Computed values

Compound, Space group, System, Method, Remark, Result, experimental value
orthorhombic Sn2Ca3SrO8, Amm2, -, HSE, -, density 4.857 g/cm³; mean distance to the nearest neighbour 2.083 Å; lattice constant a 5.685 Å; lattice constant b 5.684 Å; lattice constant c 12.13 Å; mean distance from Sr to its nearest neighbour 2.287 Å, -
monoclinic AuSb3Se3, P21/m, "Sn_Sb (next to 2 Au and 3 Se), site fraction 1/12", PET-MAD-S 1.6 (machine-learned potential), -, substitution energy -0.2 eV, -
trigonal Al3GaP3Sb, P3m1, -, r²SCAN, -, computed widest gap near the Fermi level 0.244 eV; computed gap between filled and empty levels 0.244 eV, -
(11-20) trigonal Zn3Au2 surface, P-3m1, film thickness 8.6 Å, GAM, doubtful: it includes the strain energy of another functional's geometry, surface energy 0.5 J/m², -
IrCo4, I4/m, -, r²SCAN, -, volume 12 Å³ per atom, -
Cs2SrSe2O8, R-3m, -, HSE, -, density 4.461 g/cm³; mean distance to the nearest neighbour 1.906 Å; lattice constant a 5.931 Å; lattice constant c 23.44 Å; mean distance from Cs to its 10 nearest neighbours 3.215 Å, -
rhombohedral strontium iodide (SrI2), R-3m, "Br_I (site 2 of 2), site fraction 1/16", HSE06+D3, -, lattice constant a 4.786 Å; mean distance from the doped site to its 3 nearest neighbours 3.082 Å; change in volume per atom -1.202 %, -
(110) orthorhombic Cu2MgSiS2Se2 surface, Fmm2, film thickness 13.8 Å, HSE, -, surface energy 0.6 J/m², -
WRh, P-1, -, r2SCAN+rVV10, -, computed band gap 0.0 eV, "WRh (phase not stated): band gap = 0 eV (a metal, no gap)"
Co, P6/mmm, -, GGA-PBEsol, -, volume 11 Å³ per atom, "Co (Fm-3m): volume = 11.13 Å³/atom (291 K, diffraction)"
monoclinic Zn2Au5, C2/c, -, r²SCAN, -, density of states within about 0.4 eV of the Fermi level 0.249 states/eV per atom, -
tetragonal Ni4Rh5, I4/mmm, -, PET-OMat-S (machine-learned potential), -, bulk modulus 210 GPa, -
RuRhGa2, P4/mmm, "Au substituting for Rh, 1 in 8", r2SCAN+SOC, -, density of states within about 0.4 eV of the Fermi level 0.302 states/eV per atom, -
monoclinic Yb2La2Se5S, Cm, -, r²SCAN, -, bulk modulus 69 GPa, -
(110) tetragonal Mo4Ta5 surface, I4/mmm, film thickness 13.6 Å, r2SCAN+SOC, -, work function 4.8 eV, -
monoclinic Ti2HfTe4Se2, C2/c, -, rev-vdW-DF2, -, formation energy -0.9 eV per atom, -
orthorhombic GaLiK2P2, Ibam, -, HSE, doubtful, hole mass (harmonic mean over directions) 0.812 m_e, -
(110) orthorhombic Sn2In3Au3 surface, Pmm2, film thickness 4.8 Å, r²SCAN, -, computed band gap 0.0 eV, -
cubic GaFeMnV, F-43m, -, GGA-PBEsol, -, magnetic moment 0.2 μB per atom, "GaFeMnV (alloy, disordered L2_1-type Heusler, Fe/Mn mixed 50:50, Fm-3m): saturation moment per atom = 0.23 μB (5 K, isothermal magnetization)"
orthorhombic La3B2N4, Immm, -, r2SCAN+SOC, -, formation energy -1.5 eV per atom, -
tetragonal NiCo8, I4/mmm, "neutral V_Co (next to 11 Co and 1 Ni), supercell of 27 atoms, under nickel-rich conditions", PET-OMat-S (machine-learned potential), -, formation energy 1.7 eV, -
(110) tetragonal CuNiV2 surface, P4/mmm, film thickness 3.5 Å, HSE, doubtful: it includes the strain energy of another functional's geometry, surface energy 2.4 J/m², -
cubic SnMn3, Fm-3m, -, MS1, not the ground state, magnetic moment 2.7 μB per atom, -
monoclinic SnGa2Ba2GeSb6, Pm, -, MS2, -, density of states within about 0.4 eV of the Fermi level 0.214 states/eV per atom, -